First-principles data

Compound	Symmetry	Case	Functional	Remark	Result	measured
C$_{18}$H$_{8}$N$_{4}$O$_{2}$	C2/m	at 1.5 gigapascals	DD-r2SCANH	-	calculated VBM–CBM gap 3.65 eV	-
MgMnAu$_{4}$Zn$_{2}$	P4/mmm	-	PBEsol+DMFT	-	largest screened d-shell local moment in the paramagnetic phase 3.679 μB; largest unscreened (instantaneous) d-shell local moment 3.776 μB	-
cubic perovskite cesium manganese chloride	-	-3% (001) biaxial strain	PBEsol+SOC	-	largest local magnetic moment (spin contribution) 4.268 μB; maximum absolute m$_{orb}$ over all atomic sites 0.005 μB	-
C$_{5}$H$_{9}$NO$_{3}$S	P1	at 3 gigapascals	DD-r2SCANH	-	calculated lowest direct band-gap energy E$_{dir}$ 7.369 eV	-
Hf2NbFe4Ge4	Immm	spins ferromagnetic	BEEF-vdW	doubtful: it includes the strain energy of another functional's geometry	ΔE$_{f}$ -0.33 eV atom⁻¹	-
SnS$_{2}$ (tin disulfide)	-	atomically thin sheet, under an in-plane biaxial strain of +2.4%	LDA	-	average electron effective mass 0.37 m_e	-
PdNi5	C2/m	no spin	SOGGA	-	calculated VBM–CBM gap 0.00 eV	-
Ir$_{2}$NiCuAl$_{6}$	Amm2	-	PET-OMat-S (machine-learned potential)	-	ΔE$_{f}$ -0.56 eV atom⁻¹	-
Ba2OTe	P4/nmm	-	MACE-MPA-0 (machine-learned potential)	-	cell volume per atom 33.2 Å3/atom	volume 31.49 Å³/atom (200 K, diffraction)
Cu2GaInO4	P-3m1	-	SevenNet-l3i5 (machine-learned potential)	-	cell volume per atom 12.7 Å3/atom	-
Li6PO5Br	F-43m	+1.5% biaxial strain in the (001) plane	PBEsol	-	E$_{strain}$ 1.339 meV per atom; average in-plane stress (tensile positive) 1.624 GPa	-
VCu$_{2}$	Immm	-	LDA	-	D(E) averaged from about 0.2 eV below to about 0.2 eV above E$_{F}$ 0.768 states/eV per atom; Fermi-surface average of v$_{F}$ 2.560 10⁵ m/s	-
ZrPd$_{5}$Ga	P4/mmm	-	MACE-MPA-0 (machine-learned potential)	-	shear modulus (VRH average) 54.82 GPa; polycrystalline Young's modulus (Hill) 146.2 GPa; elastic stiffness coefficient c$_{11}$ 211.7 GPa; elastic stiffness coefficient c$_{12}$ 127.2 GPa; elastic stiffness coefficient c$_{13}$ 114.2 GPa; elastic stiffness coefficient c$_{33}$ 189.7 GPa	-
Sr$_{2}$BiSbO$_{4}$BrCl	Pm	at 4 gigapascals	TPSS	-	average electron effective mass 0.76 m_e	-
SnPbMg2Se2Te2	P3m1	-2% biaxial strain in the (0001) plane	PET-OMAD-S (machine-learned potential)	-	cell volume per atom 30.2 Å3/atom	-
Ca$_{2}$MgHg$_{4}$Ga$_{3}$	P$\bar{4}$m2	-	PBEsol	-	D(E) averaged from about 0.2 eV below to about 0.2 eV above E$_{F}$ 0.392 states/eV per atom; shear modulus (VRH average) 19.55 GPa; polycrystalline Young's modulus (Hill) 52.51 GPa; elastic stiffness coefficient c$_{11}$ 74.65 GPa; elastic stiffness coefficient c$_{12}$ 39.46 GPa; elastic stiffness coefficient c$_{13}$ 47.00 GPa	-
MgSn3	P4/mmm	-	PET-OMat-S (machine-learned potential)	-	cell volume per atom 26.3 Å3/atom	-
Pt2ZnGe2	P-3m1	at 8 GPa	r2SCAN	-	cell volume per atom 16.0 Å3/atom	-
Ag3VTe4	P-43m	-	PET-OMAD-S (machine-learned potential)	-	polycrystalline longitudinal sound velocity 1.848 km s⁻¹; polycrystalline shear wave velocity 0.859 km s⁻¹; Θ$_{D}$ (elastic) 90.74 K	-
Nb$_{7}$Ru	Im$\bar{3}$m	-	rMS-RPBEl	-	cell volume per atom 17.2 Å3/atom	-
Ti$_{4}$PtGa	I422	cell parameters taken from Zr$_{4}$PtGa	r2SCAN	-	mean nearest-neighbour distance 2.810 Å; mean bond length between the Ti site and its 15 nearest neighbours 3.262 Å	-
Al$_{6}$GaP$_{4}$As$_{3}$	R3m	-	r2SCAN	-	hole conductivity effective mass (directional harmonic mean) 0.318 m_e	-
Cd$_{4}$Mg$_{3}$S$_{6}$Se	R3m	-	PBEsol	-	ΔE$_{f}$ -0.93 eV atom⁻¹	-
SrPd3Ge	Imma	-	PET-OMat-S (machine-learned potential)	-	shear modulus (VRH average) 27.85 GPa; polycrystalline Young's modulus (Hill) 74.42 GPa; Poisson's ratio (Voigt–Reuss–Hill average) 0.336; polycrystalline longitudinal sound velocity 3.892 km s⁻¹; polycrystalline shear wave velocity 1.933 km s⁻¹; Θ$_{D}$ (elastic) 232.8 K	-